Calculated properties

r2SCAN run on Ba2Ag2CoO2Se2 (space group I4/mmm, no. 139) finished: unit cell dimension a = 4.177 Å, cell length c = 20.80 Å, mass per unit volume = 6.768 g cm⁻³, mean nearest-neighbour (NN) spacing = 2.538 Å, mean bond length at the Co site for 4-fold coordination = 2.088 Å; vs observed: a = 4.215 Å (298 K, time-of-flight powder neutron diffraction)
r2SCAN run on zinc-blende magnesium selenide (space group F-43m, no. 216) finished: unit cell dimension a = 5.947 Å
r2SCAN run on Ga3AlN2P2 (space group P3m1), C substituting for N (next to 1 Al and 3 Ga), 1 in 8 finished: unit cell dimension a = 3.497 Å, cell length c = 11.67 Å, average distance from the dopant site to its 4 nearest neighbors = 2.016 Å, relative change in volume per atom = -0.484 %
r2SCAN run on pyrite iridium(IV) oxide, Ir-site Se (SeIr), 25% Se finished: unit cell dimension a = 4.916 Å